InN
functional: DFT (PBEsol)
atomic volume: 15.5 Å^3/atom
expt.: volume = 15.39 Å³/atom (diffraction)

rhombohedral Ni3Fe (space group R-3m), at 9 GPa
functional: DFT (PBEsol)
dilatation ΔV/V: -3.786 %

orthorhombic ordered Mg0.5Zn0.5O (space group Pmn21), -1.6% uniaxial strain along [001]
functional: rigid-ion Morse (force field)
remark: without LO-TO splitting
highest optical phonon frequency at Γ: 693 cm⁻¹

orthorhombic AlOCl (space group Pmmn), -2% uniaxial strain along [100]
functional: PBE+D3(BJ)
a-axis lattice constant: 3.086 Å
b-axis length: 3.658 Å
lattice parameter c: 7.850 Å
D_calc: 2.939 g/cm^3
nearest-neighbor distance averaged over all atoms: 2.015 Å
min. O–1NN distance: 1.879 Å
expt.: AlOCl (Pmmn): a = 3.61, b = 3.62, c = 7.67 Å (diffraction, on the paper's own axes); unstrained AlOCl (Pmmn): density = 2.6 g/cm³ (powder, X-ray density, X-ray diffraction)

Ga2SeS (space group P63mc), -1.5% biaxial strain in the (0001) plane, other dimensions held
functional: r²SCAN+D3(BJ)
electron band mass: 0.49 mₑ

monoclinic ordered Sn0.25Ge0.75Se (space group Pm)
functional: GW (G₀W₀@PBEsol)
calculated energy gap: 0.81 eV

tetragonal TiWO5 (space group I4mm), on the lattice of SnWO5
functional: DFT (PBE)
calculated minimum direct band gap: 0.715 eV

cubic Cu3In (space group Pm-3m)
functional: DFT (PBEsol)
D_calc: 9.316 g/cm^3
nearest-neighbor distance averaged over all atoms: 2.680 Å
a-axis lattice constant: 3.790 Å
⟨d⟩ from the Cu site to its 12 NNs: 2.680 Å

tetragonal GeSi5 (space group I-4m2), at 4 GPa
functional: PBE0@PBE
calculated minimum direct band gap: 1.696 eV

monoclinic HfO2 (space group P21/c)
functional: DFT (PBEsol)
remark: doubtful
m_h* (harmonic average over directions): 2.573 mₑ

monoclinic TaSiC2 (space group Pm), -0.75% uniaxial strain along [001]
functional: DFT (PBE)
DOS within ~0.4 eV of E_F: 0.350 states/eV per atom
E_strain: 0.422 meV per atom
axial stress under uniaxial loading (tensile positive): -1.570 GPa

monoclinic Ti6CN5 (space group P2/m)
functional: DFT (PBEsol)
a-axis lattice constant: 5.173 Å
b-axis length: 2.982 Å
lattice parameter c: 7.311 Å
D_calc: 5.436 g/cm^3
nearest-neighbor distance averaged over all atoms: 2.103 Å
∠(a, c) of the conventional cell: 90.03 °